First-principles data

We ran r2SCAN meta-GGA on a (001)-oriented B19 IrMo surface (film thickness 14.4 Å) and found that its average nearest-neighbor distance is 2.702 Å, its slab thickness between the outermost nuclei is 12.60 Å and its separation of the closest pair of atoms is 2.681 Å.
When a (11-20)-oriented InGdN2 surface (space group R-3m, No. 166) (film thickness 5.2 Å) is calculated with HSE06+D3(BJ), the electron affinity (EA) is 3.63 eV.
We ran HSE06 hybrid DFT on a (11-20)-oriented ordered Ga0.2Al0.8P0.8As0.2 surface (space group R3m, No. 160) (film thickness 3.9 Å) and found that its calculated direct band gap is 3.005 eV.
When the (11-20) surface of Al3P2As (space group P3m1) (5.9 Å film) is calculated with HSE06@PBE, the calculated direct band gap is 1.117 eV.
When a free-standing 2D crystal of Sn2TiS6 (space group C2/m, No. 12) (2-layer-thick film) is calculated with optB88-vdW, the electron affinity (EA) is 6.18 eV.
When Pb2SeSO6 (space group Pm, No. 6) is calculated with DFT (PBEsol), the ε(0) is 34.9.
We ran DFT (PBEsol) on neutral Hf_i in ordered Hf0.5Zr0.5O2 (space group P21/m, No. 11) (cell size N_atoms = 24) and found that its calculated max. energy gap near EF is 2.096 eV and its calculated highest occupied to lowest unoccupied eigenvalue gap is 0.965 eV.
When rock-salt CsCl (space group Fm-3m) is calculated with DFT (PBEsol), the mean atomic volume is 41.1 Å³/atom. Experiment gives CsCl (Fm-3m) a volume of 43.24 Å³/atom (diffraction).
When a (110)-oriented CuFe surface (space group P4/mmm, No. 123) (film thickness 8.7 Å) is calculated with LDA (VWN), the net spin moment is 1.36 Bohr magnetons per atom.
When a free-standing 2D crystal of CrVP2Se8 (space group C2, No. 5) (2-layer-thick film) is calculated with r2SCAN+rVV10, the electron affinity (EA) is 5.01 eV.
We ran PBE0@PBE on a free-standing 2D crystal of BN (space group P-6m2, No. 187) (layer count 1) and found that its calculated electronic band gap is 6.31 eV. Experimentally, BN (P-6m2) has an optical gap of 6.15 eV (nanostructure, 1 layer, 4 K, deep-UV reflectance contrast).
We ran DFT (PBEsol) on B2 AuMg (space group Pm-3m) and found that its D(E) averaged from about 0.2 eV below to about 0.2 eV above EF is 0.281 states/eV per atom and its mean carrier speed at the Fermi energy is 13.43 10⁵ m/s.
When Cd2SSe (space group R-3m) is calculated with optB86b-vdW (remark: doubtful), the D(E) averaged from about 0.2 eV below to about 0.2 eV above EF is 0.128 states/eV per atom.
We ran PBE+D3(BJ) on Co substituting for In (next to 1 Ga and 3 Se) in In2Ga2SSe3 (space group P3m1) (1 in 8) (remark: doubtful) and found that its energy of substitution is 1.68 eV.
We ran HSE06 hybrid DFT on ordered Sn0.5Ge0.5Se0.5S1.5 (space group Pm, No. 6) and found that its calculated electronic band gap is 1.16 eV.
When a (11-20)-oriented InN surface (film thickness 7.0 Å) is calculated with PBE+D4, the electron affinity (EA) is 4.75 eV. Experimentally, InN (P63mc) has an electron affinity of 5.8 eV (approximate value).